Hf2MnPt9 (P4/mmm), spins alternating (100) planes by GGA-PBEsol (remark: doubtful) => energy relative to the ferromagnetic start 41.94 meV per Mn atom
LaCoZn (P-62m), with the lattice vectors of LaIrZn by r²SCAN => mean distance to the nearest neighbour 2.799 Å, mean distance from the Co site to its first shell of neighbours 2.874 Å
SnSiTe3 (P-31m), -0.75% equibiaxial strain in (0001) by r2SCAN+rVV10 => strain normal to the (0001) plane 0.703 %
rock-salt InAs (Fm-3m) by r²SCAN => volume 22.9 Å³ per atom; vs measured: InAs (F-43m): volume 27.79 Å³/atom (diffraction)
Ta2PtAl3 (R-3m) by r²SCAN => lattice constant a 5.147 Å, lattice constant c 12.11 Å, density 11.44 g/cm³, mean distance to the nearest neighbour 2.643 Å
V2WFe2 (R-3m) by MACE-MPA-0 (machine-learned potential) => volume 13.0 Å³ per atom
GdY3Ga4O12 (Pm) by r²SCAN => magnetic moment 0.35 μB per atom
CrPd2 (P2_1/m), -2.4% equibiaxial strain in (001) by GGA-PBEsol => density of states within about 0.4 eV of the Fermi level 1.129 states/eV per atom, largest spin moment on one atom 2.710 μB, energy relative to the unstrained cell 12.90 meV/atom, mean in-plane stress, positive in tension -6.346 GPa
Yb4Sb2O (I4/mmm), on the lattice of Yb4As2O by DFT-LDA => computed band gap 0.00 eV
Ru2Ir9Co (P4/mmm), +1% biaxial strain parallel to (100), zero out-of-plane strain by r²SCAN => density of states within about 0.4 eV of the Fermi level 0.922 states/eV per atom, spin polarisation near the Fermi level -2.74 %
PdGaCl6 (P-1) by PET-MAD-S 1.6 (machine-learned potential) => volume 21.4 Å³ per atom
K6GaBAs4 (C2) by r2SCAN+D3(BJ) => computed band gap 1.47 eV
rock-salt InP (Fm-3m), +0.8% uniaxial strain along [110] by HSE03 => density of states within about 0.2 eV of the Fermi level 0.457 states/eV per atom, mean Fermi velocity 7.808 10⁵ m/s
Zr3CP (Cmcm) by PET-OMAD-S (machine-learned potential) => volume 16.2 Å³ per atom
CdHg2S2Se (R3m), -0.75% equibiaxial strain in (0001) by r²SCAN => volume 26.9 Å³ per atom
HfV8Mo2W (P3m1), P = 2.5 GPa by r²SCAN => volume 14.4 Å³ per atom
MgNi4Ga3 (R-3m) by r²SCAN => volume 12.2 Å³ per atom
Fe5CoRh2 (I4/mmm) by WC => density of states within about 0.2 eV of the Fermi level 0.692 states/eV per atom, spin polarisation near the Fermi level -50.00 %, largest spin moment on one atom 2.909 μB
MoCo (R-3m) by r²SCAN (remark: not the ground state) => formation energy 0.34 eV per atom
Fe9CoPt2 (C2/m), +1.5% equibiaxial strain in (001) by GGA-PBEsol => longest distance from Fe to its first shell of neighbours 3.032 Å, strain normal to the (001) plane -1.177 %
Ge8Bi2AsP3 (Pm) by r²SCAN => mean distance from the Ge site to its first shell of neighbours 2.750 Å
PbAl2ZrO6 (Amm2) by SevenNet-l3i5 (machine-learned potential) => bulk modulus 140 GPa
Mg4CdS4Te (I4/m) by SG4 => electron effective mass 0.33 electron masses
delafossite PtCoO2 by GGA-PBEsol (remark: without LO-TO splitting) => highest zone-center phonon 711 cm⁻¹; vs measured: highest zone-centre phonon 728 cm⁻¹ (delafossite, A1g, highest of Raman-active modes only, Raman scattering)